First-principles data

Task: estimate the DFT-PBE result for potassium tellurite (P63).
Answer: volume 21.2 Å³/atom
In experiments on K2TeO3 (P-3), the volume is 20.11 Å³/atom (diffraction).

Q: What does r²SCAN+U+rVV10 give for FeZn2OCl5 (Pmm2)?
A: The volume is 22.2 Å³/atom.

Task: estimate the DFT-r2SCAN result for EuLa2S4 (I-42d).
Answer: volume 24.0 Å³/atom

Q: What does DFT-r2SCAN give for WTi4C5 (R-3m)?
A: The volume is 10.2 Å³/atom.

Task: estimate the DFT-r2SCAN result for ZrNi2Te2 (P-4m2) (no spin).
Answer: volume 21.6 Å³/atom

Task: estimate the DFT-r2SCAN result for Pt4BaSi (Cmcm).
Answer: volume 19.8 Å³/atom

Task: estimate the DFT-PBE result for Ta2LiCN2 (P-3m1).
Answer: volume 10.8 Å³/atom

Q: What does DFT-r2SCAN give for Cu3Ni3Mn4Si2 (P-6m2)?
A: The volume is 12.3 Å³/atom.

Task: estimate the DFT-PBE result for Mg3O4BBr (R3m).
Answer: volume 18.3 Å³/atom

Q: What does r²SCAN+rVV10 give for Sr2H3Br (P-3m1)?
A: The volume is 17.7 Å³/atom.

Q: What does DFT-r2SCAN give for gadolinium vanadate (I41/amd)?
A: The volume is 13.8 Å³/atom.
Experiment gives it a volume of 13.86 Å³/atom (293 K, diffraction).

Q: What does DFT-r2SCAN give for Al3BeSiN5 (P1)?
A: The volume is 9.6 Å³/atom.

Q: What does DFT-r2SCAN give for OsTa5Si3 (P63/mcm)?
A: The volume is 16.0 Å³/atom.

Q: What does r²SCAN+rVV10 give for Cs2SbBrCl4 (I4mm)?
A: The volume is 35.0 Å³/atom.

Q: What does DFT-r2SCAN give for NiCs3O4 (P21/m)?
A: The volume is 23.1 Å³/atom.

Task: estimate the DFT-r2SCAN result for GaHoO3 (Cmcm).
Answer: volume 10.7 Å³/atom

Q: What does r²SCAN+rVV10 give for Sn2InRbSe6 (P1)?
A: The volume is 31.3 Å³/atom.

Q: What does DFT-r2SCAN give for RbHBrF (Ima2)?
A: The volume is 24.8 Å³/atom.

Q: What does DFT-PBE give for AlNiGe (F-43m)?
A: The volume is 15.1 Å³/atom.

Q: What does r²SCAN+rVV10 give for HfCdAg2Te4 (P-42m)?
A: The volume is 33.6 Å³/atom.

Task: estimate the DFT-r2SCAN result for BeRh2Zr (Fm-3m).
Answer: volume 14.4 Å³/atom

Q: What does r²SCAN+U give for PrMn2Sb3O12 (P3)?
A: The volume is 12.6 Å³/atom.

Task: estimate the r²SCANh result for TiLa2O4S (P4/nmm).
Answer: volume 15.5 Å³/atom

Task: estimate the r²SCAN+rVV10 result for Bi3Pa5 (P63/mcm).
Answer: volume 27.9 Å³/atom